First-principles data

| crystal | symmetry | system | theory | remark | calculated E_gap [eV] | experiment |
|---|---|---|---|---|---|---|
| YInSc2B2N6 | Cm | - | vdW-DF | - | 0.72 | - |
| CsK2Bi | Immm | - | HSE06 hybrid DFT | - | 0.86 | - |
| Hg3Te2F2 | I2_13 | - | HSE06 hybrid DFT | - | 2.04 | - |
| LiRuP2O6 | R3 | - | PBEsol+DMFT | - | 0.81 | - |
| TaCu | Cmmm | on the lattice of TaAl | WC | - | 0.00 | - |
| titanium dioxide (TiO2) | Ibam | - | HSE06 hybrid DFT | - | 5.12 | TiO2 (phase not stated): band gap 3.2 eV (bulk) |
| Hf5Pt3 | P-4m2 | +1% [001] uniaxial strain | MS2 | - | 0.00 | - |
| Sc2HfLi | P4/mmm | - | OFR2 | - | 0.00 | - |
| Sr3W2O9 | R-3m | - | WC | - | 2.60 | - |
| Be2Zn2Se3Te | R3m | - | sX-LDA | - | 1.49 | - |
| pyrite-type GeN2 | Pa-3 | biaxially strained by +1.5% in the (001) plane | r²SCAN+D3(BJ) | - | 2.76 | - |
| AgCd2InS4 | I-42m | biaxially strained by -1.5% in the (001) plane | HSE06 hybrid DFT | - | 1.82 | - |
| V8Rh | I4/mmm | +2.4% uniaxial strain along [001], other dimensions held | HSE06 hybrid DFT | - | 0.00 | - |
| In3AlNP3 | Cm | - | HSE06 hybrid DFT | - | 0.19 | - |
| Ti2AlN | P6_3/mmc | biaxially strained by -0.5% in the (0001) plane | HSE06 hybrid DFT | - | 0.00 | unstrained Ti2AlN (MAX phase, P63/mmc): band gap 0 eV (a metal, no gap) |
| Y2SSe2 | Immm | on the lattice of Sc2SSe2 | TASK | - | 1.31 | - |
| Ba3SrHf4O12 | Amm2 | +3.6% biaxial strain in the (001) plane | DFT-LDA | - | 3.31 | - |
| La3As2Te | Immm | - | HSE06 hybrid DFT | - | 0.00 | - |
| MgO | Fm-3m | +1% uniaxial strain along [001] | CAM-B3LYP | - | 9.89 | unstrained MgO (magnesia, Fm-3m): band gap 7.8 eV |
| BaTaNO2 | P4mm | - | HSE06 hybrid DFT | doubtful: two programs disagree under PBEsol | 2.60 | BaTaNO2 (Pm-3m): band gap 1.88 eV (powder, UV-vis diffuse reflectance) |
| Cs2KAlCl6 | Fm-3m | on the lattice of Cs2KScCl6 | r²SCAN0 | - | 7.00 | - |
| Al6PAs4Sb | Pmm2 | at the lattice parameters of Ga6PAs4Sb | MN12-SX | - | 1.68 | - |
| HfAuNiCu | Pmmm | - | HSE06 hybrid DFT | - | 0.00 | - |
| CuAl4InO8 | R3m | at the lattice parameters of CuAl4GaO8 | TM | - | 0.65 | - |